DFT results

When magnesite (magnesium carbonate) in R-3c (-1.5% uniaxial strain along [1-100]) is calculated with DFT (PBEsol), the lowest optical phonon frequency at Γ (imaginary shown as negative) is 212.1 1/cm, the mean κ_lat (T = 300 K) is 16.31 W/(m·K), the κ_lat ⊥ c at room temperature is 16.41 W/(m·K), the c-axis lattice thermal conductivity at room temperature is 16.11 W/(m·K) and the orientation-averaged phonon thermal conductivity at room temperature for isotopically pure material is 16.64 W/(m·K). Measurements on unstrained MgCO3 (R-3c) find a thermal conductivity of 7.32 W/(m K) (polycrystal, 99% dense, 308 K, steady state). Measurements on unstrained MgCO3 (magnesite, R-3c) find a thermal conductivity of 5.83 W/(m K) and a thermal conductivity of 5.83 W/(m K) (polycrystal, 298 K, average over crystal orientations).
We ran DFT (r2SCAN) on cubic RbRaF6 in Pm-3 (+2% uniaxial strain along [001]) and found that its lowest optical phonon frequency at Γ (imaginary shown as negative) is 69.68 1/cm.
When tetragonal VRu2Zn in P4/mmm (-1.5% uniaxial strain along [110], other dimensions held) is calculated with PET-MAD-S 1.6 (machine-learned potential), the lowest optical phonon frequency at Γ (imaginary shown as negative) is 124.7 1/cm.
When orthorhombic PdAl in Pmmn is calculated with EAM (force field) (remark: doubtful: it relaxed to a cell whose proportions differ from the given one's by over 8%), the lowest optical phonon frequency at Γ (imaginary shown as negative) is 95.14 1/cm.
We ran r2SCAN+D3(BJ)-ATM on hexagonal gallium phosphide and found that its lowest optical phonon frequency at Γ (imaginary shown as negative) is 80.94 1/cm, its direction-averaged optical dielectric constant is 9.150 and its long-wavelength refractive index n∞ averaged over polarisation directions is 3.025. Experimentally, GaP (F-43m) has an electronic permittivity of 9.1 (optical dielectric constant) and a refractive index of 3.0379 (at 2000 nm, minimum deviation in a prism).
We ran PET-OMAD-S (machine-learned potential) on wurtzite InN in P63mc (+4.5% shear strain between [1-100] and [0001]) and found that its lowest optical phonon frequency at Γ (imaginary shown as negative) is 80.34 1/cm.
When monoclinic Ba2YZrO6 in C2/m (+1.2% biaxial strain in the (001) plane) is calculated with DFT (r2SCAN), the lowest optical phonon frequency at Γ (imaginary shown as negative) is 20.58 1/cm.
We ran DFT (r2SCAN) on Sc4PdNi2Cu in R-3m (+0.5% biaxial strain in the (10-10) plane) and found that its lowest optical phonon frequency at Γ (imaginary shown as negative) is 72.96 1/cm.
When ThNI in P4/nmm is calculated with rVV10, the lowest optical phonon frequency at Γ (imaginary shown as negative) is 58.53 1/cm.
When orthorhombic cobalt monosilicide (CoSi) in Pnma (-0.5% uniaxial strain along [010]) is calculated with DFT (r2SCAN), the lowest optical phonon frequency at Γ (imaginary shown as negative) is 152.4 1/cm.
We ran MACE-MPA-0 (machine-learned potential) on tetragonal TaVCu6Zn4 in I4/mmm (at 20 GPa) and found that its lowest optical phonon frequency at Γ (imaginary shown as negative) is 95.31 1/cm.
When orthorhombic lithium cyanide (LiCN) in Pnma is calculated with PET-MAD-S 1.6 (machine-learned potential) (remark: doubtful: it relaxed to a cell whose proportions differ from the given one's by over 8%), the lowest optical phonon frequency at Γ (imaginary shown as negative) is 59.27 1/cm.
We ran DFT (PBEsol) on trigonal ordered Sc0.25Al0.75N in P3m1 (+0.5% biaxial strain in the (0001) plane) and found that its lowest optical phonon frequency at Γ (imaginary shown as negative) is 123.2 1/cm, its mean κ_lat (T = 300 K) is 86.80 W/(m·K), its κ_lat ⊥ c at room temperature is 109.4 W/(m·K), its c-axis lattice thermal conductivity at room temperature is 41.64 W/(m·K) and its orientation-averaged phonon thermal conductivity at room temperature for isotopically pure material is 86.86 W/(m·K).
When B8 aluminum phosphide (at 2 GPa) is calculated with GFN1-xTB (tight binding), the lowest optical phonon frequency at Γ (imaginary shown as negative) is 163.3 1/cm.
We ran rVV10 on W3MoSe8 in P-6m2 (-1.2% biaxial strain in the (0001) plane) and found that its lowest optical phonon frequency at Γ (imaginary shown as negative) is 14.77 1/cm.
When monoclinic NaLi3B2F10 in C2/m (-0.5% biaxial strain in the (001) plane) is calculated with HISS, the lowest optical phonon frequency at Γ (imaginary shown as negative) is -93.62 1/cm.
We ran rVV10 on orthorhombic CdSn3O4 in Pmm2 and found that its lowest optical phonon frequency at Γ (imaginary shown as negative) is 65.97 1/cm.
We ran DFT (PBEsol) on CdSnSeTe in R-3m (on the lattice of PbSnSeTe) and found that its lowest optical phonon frequency at Γ (imaginary shown as negative) is -45.75 1/cm.
When In3Ga2As4Sb in R3m (+2% biaxial strain in the (0001) plane) is calculated with MACE-MPA-0 (machine-learned potential), the lowest optical phonon frequency at Γ (imaginary shown as negative) is 29.69 1/cm.
We ran PET-OMAD-S (machine-learned potential) on hexagonal Zr3NbC2N2 in P-6m2 and found that its lowest optical phonon frequency at Γ (imaginary shown as negative) is 120.8 1/cm.
We ran hybrid DFT (HSE06) on hexagonal silica (SiO2) in P6_322 (+1.6% uniaxial strain along [0001]) and found that its lowest optical phonon frequency at Γ (imaginary shown as negative) is 32.84 1/cm.
We ran PET-MAD-S 1.6 (machine-learned potential) on Au2InGaO4 in P-6m2 and found that its lowest optical phonon frequency at Γ (imaginary shown as negative) is 19.54 1/cm.
We ran DFT (PBEsol) on cubic BaIn2O4 in Fd-3m and found that its lowest optical phonon frequency at Γ (imaginary shown as negative) is 95.53 1/cm, its direction-averaged optical dielectric constant is 4.430, its long-wavelength refractive index n∞ averaged over polarisation directions is 2.105 and its optical birefringence (extraordinary minus ordinary) is 0.000.
When tetragonal Pt5Au in P4/mmm (+2.4% biaxial strain in the (001) plane, other dimensions held) is calculated with EAM (force field), the lowest optical phonon frequency at Γ (imaginary shown as negative) is 44.84 1/cm.